Calculated properties

Ag2HgSnSeS3 (Cm), neutral S vacancy, S-rich | HSE | energy of formation: 1.40 eV
catangasite (TaGa<sub>3</sub>Ca<sub>3</sub>Si<sub>2</sub>O<sub>14</sub>) | HSE | computed smallest direct gap: 6.01 eV
Mg<sub>7</sub>PbSb<sub>8</sub>F<sub>40</sub>(01-1) surface (P1, triclinic) | r²SCAN | surface energy γ: 0.43 J/m2
Ta<sub>11</sub>HfSi<sub>24</sub>(20-1) surface (C2, monoclinic) | r²SCAN | surface energy γ: 2.22 J/m2
pyrochlore Ta<sub>2</sub>Cd<sub>2</sub>O<sub>7</sub>(211) surface | band alignment in G0W0 (on r²SCAN's bands) (remark: a learned potential puts a cut that couldn't be used 0.13 J/m² lower) | electron affinity from one-shot GW: 3.71 eV | conduction-band margin for H₂ generation at pH 7 from one-shot GW: 0.31 eV | G0W0 driving force for oxygen evolution at pH 7: 2.30 eV | limiting overpotential available for splitting neutral water at the most stable facet from one-shot GW: 0.31 eV
Ni<sub>4</sub>B<sub>3</sub>(100) surface (Pnma, orthorhombic), spin-unpolarized | GGA-PBEsol | surface energy γ: 2.69 J/m2
D03 WTa<sub>3</sub>, isolated Ge impurity | r²SCAN | ΔH<sub>sol</sub>(Ge): -0.42 eV | solution enthalpy ΔH<sub>sol</sub> of Ge at the solid solubility limit: 0.86 eV | change in supercell volume due to one Ge atom: -2.8 Å^3 | solute–vacancy binding energy of germanium: 0.55 eV
Zr3V3C (Fd-3m), compare: mixture | GGA-PBEsol | V<sub>PBEsol</sub>: 15.78 Å^3/atom | E<sub>f</sub> (PBEsol): -0.223 eV per atom | maximum atomic moment m<sub>max</sub> at the PBEsol level: 0.00 μ_B
SnZnSbP (Cc, monoclinic) | r²SCAN+rVV10 | net spin moment: 0.00 μ_B/atom
GaP | the study of doping limits (r²SCAN, against HSE06's band edges) | upper limit of the Fermi level under n-type doping, measured down from the CBM: -0.14 eV | p-type pinning level E<sub>pin</sub> − E<sub>VBM</sub>: -0.82 eV
Ti<sub>3</sub>Ge(110) surface (I-4, tetragonal) | r²SCAN | vacuum work function: 3.74 eV
AlTiN2 (R-3m), dilute Cu solute | r²SCAN | ΔH<sub>sol</sub>(Cu): 1.26 eV | solution enthalpy ΔH<sub>sol</sub> of Cu at the solid solubility limit: 1.26 eV | change in supercell volume due to one Cu atom: 0.8 Å^3 | heat of solution at saturation minus that from the element: 0.00 eV
Zn<sub>2</sub>Ir<sub>2</sub>B(041) surface (Cmcm, orthorhombic) | r²SCAN | surface energy γ: 1.75 J/m2
TiHf<sub>2</sub>O<sub>6</sub>(210) surface (Pbcn, orthorhombic) | r²SCAN | surface energy γ: 1.44 J/m2
NbYCa<sub>2</sub>O<sub>6</sub> (P2<sub>1</sub>/c, monoclinic) | r²SCAN | clamped-ion permittivity ε<sub>∞</sub> computed with the r2SCAN functional: 4.27
Al<sub>3</sub>RhTa<sub>2</sub>(10-10) surface (P6<sub>3</sub>/mmc, hexagonal), sites: 1 | RPA, on RPBE's structures | adsorption energy of OH in the random phase approximation: -1.40 eV
Ca5Ga2As6 (Pbam), (041) surface | r²SCAN+rVV10 | vacuum work function: 4.16 eV
Mn<sub>3</sub>TaHf<sub>2</sub> (P4/mmm, tetragonal) | r²SCAN | cell volume per atom: 15.5 Å^3/atom
MgBa<sub>15</sub>O<sub>4</sub>F<sub>24</sub> (Cm, monoclinic) | PBE0 | net spin moment: 0.00 μ_B/atom
CoYC<sub>2</sub> (Amm2, orthorhombic) | r²SCAN | Wulff shape elongation: 1.08 | equilibrium morphology flatness: 1.22 | weighted surface energy of the Wulff shape: 1.713 J/m2 | E<sub>f</sub> of a 5 nm nanoparticle: -0.210 eV per atom | Wulff crystal sphericity: 0.89
In<sub>2</sub>Eu (P6<sub>3</sub>/mmc, hexagonal) | r²SCAN | formation enthalpy: -0.65 eV per atom
Ga<sub>7</sub>Te<sub>10</sub> (R32, rhombohedral), substitutional zinc impurity at the gallium site | the study of a defect (r²SCAN+rVV10, along one configuration coordinate) | HR factor of the defect: 46.0 | RT width of the acceptor PL band: 0.39 eV
alpha-quartz-type BeF<sub>2</sub>(01-12) surface | r²SCAN+rVV10 | surface energy γ: 0.92 J/m2
Sc6Rh7Ga16 (Fm-3m) | r²SCAN | net spin moment: 0.00 μ_B/atom
PtB (R-3m, rhombohedral), oxygen at an interstitial site | r²SCAN | ΔV on adding one O atom: 15.9 Å^3 | change in total cell magnetisation on addition of one oxygen atom: 0.00 μ_B
WBaO<sub>4</sub>-II | HSE | computed band-gap energy: 5.08 eV
UNaCl<sub>6</sub> (P-31c, trigonal) | r²SCAN+rVV10 | formation enthalpy: -2.05 eV per atom
TaCuAg<sub>2</sub>Te<sub>4</sub> (P-42m, tetragonal) | r²SCAN+rVV10 | modulus of rigidity (G): 14 GPa | elastic modulus: 36 GPa
KGdCO<sub>3</sub>F<sub>2</sub> (Fddd, orthorhombic) | an estimate of Ce³⁺'s light (PBEsol ΔSCF and a learned potential's force constants, scaled to measurement) | est. Ce(III) 5d-to-4f transition energy in emission: 3.61 eV
V<sub>4</sub>NbTa<sub>3</sub>O<sub>20</sub> (Pm, monoclinic) | r²SCAN | crystal density: 4.18 g/cm³ | formation energy with respect to competing phases: 0 meV atom⁻¹ | cohesive energy of the solid: 6.56 eV per atom
PbCa<sub>5</sub>Ge<sub>2</sub>(001) surface (I4/mcm, tetragonal) | r²SCAN+rVV10 | vacuum work function: 4.24 eV
SnTa<sub>53</sub> (Pm-3m, cubic), spin-unpolarized | r²SCAN | crystal density: 16.49 g/cm³ | cohesive energy of the solid: 7.87 eV per atom | DOS at E<sub>F</sub>: 1.179 per eV per atom